DFT results

We ran SCAN on VBiSrBaO₆ (space group R3) and found that its volume per atom is 14.7 A^3/atom.
We ran PBEsol on GaRuTi (space group Imma) and found that its softest optical mode frequency at q = 0 (negative if unstable) is -114.7 1/cm.
Measurements on unstrained VS2 (P-3m1) find a highest zone-centre phonon of 390 cm⁻¹ (powder, 5 K, far-infrared absorption in a CsI pellet). When 1T-VS2 (space group P-3m1) (+2.4% uniaxial strain along [11-20]) is calculated with rVV10 (remark: without LO-TO splitting), the maximum zone-center phonon frequency (no LO-TO splitting) is 383 1/cm.
Experimentally, CuAl (C2/m) has a volume of 14.03 Å³/atom (diffraction). When CuAl (space group P6/mmm) is calculated with PBEsol, the volume per atom is 14.8 A^3/atom.
When Ti₂W₂Si₃Ge (space group Pm) is calculated with r2SCAN, the near-Fermi-level density of states (DOS, window half-width ≈ 0.2 eV) is 0.450 states/eV per atom.
We ran DD-r2SCANH on Cd₃S₂Se (space group R3m) and found that its theoretical smallest direct gap is 1.951 eV.
We ran r2SCAN on Ga₂Ti₄VTa (space group I4/mmm) ((001) biaxial strain, ε = -2%) and found that its net magnetization is 0.07 Bohr magnetons per atom.
We ran PET-OMAD-S (machine-learned potential) on InAu₂ (space group I4/mmm) and found that its formation energy per atom is -0.14 eV per atom.
When ZrPtCuAl (space group F-43m) is calculated with HISS, the theoretical energy gap is 0.00 eV.
We ran r2SCAN on TiGaB (space group P-6m2) (+0.5% biaxial strain in the (0001) plane) (remark: without LO-TO splitting) and found that its maximum zone-center phonon frequency (no LO-TO splitting) is 624 1/cm.
We ran r2SCAN on NiGaLa₂O₆ (space group R-3) and found that its near-Fermi-level density of states (DOS, window half-width ≈ 0.2 eV) is 0.182 states/eV per atom, its spin polarisation of the electronic states near the Fermi level is 100 % and its maximum local spin moment is 0.997 μB.
When W₂Ni₂TiHf (space group Imm2) is calculated with PET-OMat-S (machine-learned potential), the bulk modulus B_0 is 184 GPa.
We ran BEEF-vdW on Au₂MgCaSi (space group I-4m2) and found that its formation energy per atom is -0.46 eV per atom.
When AgIr₂Mg₃ (space group P4/mmm) is calculated with PBEsol, the near-Fermi-level density of states (DOS, window half-width ≈ 0.2 eV) is 0.337 states/eV per atom, the polycrystalline shear modulus in the Voigt-Reuss-Hill approximation is 57.41 GPa, the E_VRH is 148.2 GPa, the elastic constant C11 is 164.4 GPa, the elastic constant C12 is 106.2 GPa and the elastic constant C13 is 88.80 GPa.
We ran HSE06+D3(BJ) on SnZrHfS₆ (space group P312) and found that its softest optical mode frequency at q = 0 (negative if unstable) is 49.19 1/cm.
When In₂CuAgTe₄ (space group I-42m) is calculated with PET-OMat-S (machine-learned potential), the polycrystalline shear modulus in the Voigt-Reuss-Hill approximation is 15.39 GPa, the E_VRH is 40.90 GPa, the elastic constant C11 is 52.76 GPa, the elastic constant C12 is 34.22 GPa, the elastic constant C13 is 33.34 GPa and the elastic constant C33 is 50.88 GPa.
We ran PBEsol+SOC on AlPt₂Fe₂ (space group C2/m) and found that its near-Fermi-level density of states (DOS, window half-width ≈ 0.4 eV) is 0.791 states/eV per atom, its maximum local spin moment is 2.584 μB and its maximum absolute local orbital moment is 0.041 μB.
When Sc2GaAl2N5 (space group I-4m2) is calculated with HISS, the theoretical energy gap is 4.25 eV.
When PtZrGe (space group F-43m) (ε_biax = -4.5% in the (001) plane, all other strains zero) is calculated with HSE06, the theoretical energy gap is 1.67 eV.
We ran HISS on BiIn (space group P4/nmm) and found that its near-Fermi-level density of states (DOS, window half-width ≈ 0.2 eV) is 0.185 states/eV per atom.
When In₂ScLu (space group P4/mmm) is calculated with PBEsol, the near-Fermi-level density of states (DOS, window half-width ≈ 0.4 eV) is 0.798 states/eV per atom, the highest Γ-point phonon frequency of the simulation cell is 213.4 1/cm and the ΔH_mix relative to ScIn (P4/mmm) and LuIn (P4/mmm) is 7.021 meV atom⁻¹.
We ran r2SCAN on WPbBaO₆ (space group P312) (P = 4 GPa) and found that its softest optical mode frequency at q = 0 (negative if unstable) is 18.34 1/cm, its relative permittivity ε_r (electronic contribution, averaged over directions) is 4.596 and its directionally averaged long-wavelength refractive index is 2.144.
When CdCN₂ (space group R-3m) (uniaxial [1-100] strain of -0.75%) is calculated with PBEsol, the softest optical mode frequency at q = 0 (negative if unstable) is 192.4 1/cm, the lattice thermal conductivity (κ_xx + κ_yy + κ_zz)/3 at 300 K is 6.579 W m⁻¹ K⁻¹, the basal-plane (⊥ c) lattice thermal conductivity at T = 300 K is 5.804 W m⁻¹ K⁻¹ and the isotropic average of the lattice thermal conductivity tensor at 300 K in the absence of isotopic disorder is 6.632 W m⁻¹ K⁻¹.
When Cr₃Rb₃TeS₅ (space group Cm) is calculated with HSE06, the theoretical energy gap is 2.08 eV.
When AgSn2As3 (space group Cc) is calculated with PET-OMat-S (machine-learned potential), the polycrystalline shear modulus in the Voigt-Reuss-Hill approximation is 16.39 GPa, the E_VRH is 44.09 GPa, the Poisson's ratio (Hill) is 0.345, the polycrystalline longitudinal sound velocity is 3.568 km/s, the transverse wave speed c_T in a polycrystalline solid is 1.735 km/s and the Debye temperature from elastic constants is 189.0 K.
When AlZnAgSe₃ (space group P1) is calculated with PBEsol, the volume per atom is 23.5 A^3/atom.
We ran TM on Sb4Al3PAs6 (space group R3m) and found that its near-Fermi-level density of states (DOS, window half-width ≈ 0.4 eV) is 0.169 states/eV per atom.
We ran rVV10 on SnCd₄Te₅ (space group Immm) (remark: doubtful: it includes the strain energy of another functional's geometry) and found that its formation energy per atom is -0.28 eV per atom.
When AlYP₂ (space group P3m1) is calculated with vdW-DF2, the formation energy per atom is -0.98 eV per atom.
We ran HSE06 on Zn₃Mg₂O₅ (space group Cm) and found that its formation energy per atom is -2.00 eV per atom.
We ran r2SCAN on TiGe₃Te₈ (space group P2) and found that its near-Fermi-level density of states (DOS, window half-width ≈ 0.4 eV) is 0.444 states/eV per atom and its highest Γ-point phonon frequency of the simulation cell is 228.7 1/cm.
When GaAl₃Ca₄As₄O₄ (space group P1) is calculated with r2SCAN, the m_h* (harmonic average over directions) is 0.765 mₑ.